DFT results

With r2SCAN+D3(BJ), we obtain for BiSc$_5$Se$_6$Te$_3$ (space group P3m1) a computed band gap of 1.0 eV.

With HSE06+D3, we obtain for carbon dioxide (CO$_2$) (space group Pbcn) a computed band gap of 8.3 eV.

Calculations on ordered K$_2$CuAs$_{0.5}$Sb$_{0.5}$ (space group Amm2) ([100] axis strained uniaxially by -3%) with DD-RSH-CAM yield a computed band gap of 2.0 eV.

Calculations on Sc3Ga2Al2N7 (space group R3m) (-1.2% uniaxial strain along [11-20]) with HSE06 hybrid DFT yield a computed band gap of 1.8 eV.

Calculations on Sr2Pd3CuBi4 (space group P-4m2) (-2.4% uniaxial strain along [100]) with HSE06 hybrid DFT yield a computed band gap of 0.0 eV.

Calculations on ordered Ga$_{0.75}$Al$_{0.25}$P$_{0.25}$As$_{0.75}$ (space group Pmm2) ([100] axis strained uniaxially by -3%) with MGGAC yield a computed band gap of 1.7 eV.

Calculations on ordered BaSrSi$_{0.5}$Ge$_{0.5}$ (space group P$\bar{4}$m2) with HSE12s yield a computed band gap of 0.4 eV.

With HSE06 hybrid DFT, we obtain for Mg$_2$NiSe$_4$ (space group Imma) a computed band gap of 0.0 eV.

Calculations on nitrogen (N) (space group P6$_3$/mmc) (external pressure of 0.5 GPa) with HSE06+D3 yield a computed band gap of 9.0 eV. In the lab, N2 (Pa-3) shows an optical gap of 8.5 eV (film, 6 K, VUV absorption).

With HSEsol, we obtain for Si$_7$C (space group Pmm2) a computed band gap of 0.0 eV.

Calculations on MgAs$_2$ (space group Cmce) (same cell size and shape as MgP$_2$) with HSE06 hybrid DFT yield a computed band gap of 0.8 eV.

Calculations on Ti2Nb4Mo8AlAg (space group C2/m) (-1.6% uniaxial strain along [100]) with HSE06 hybrid DFT yield a computed band gap of 0.0 eV.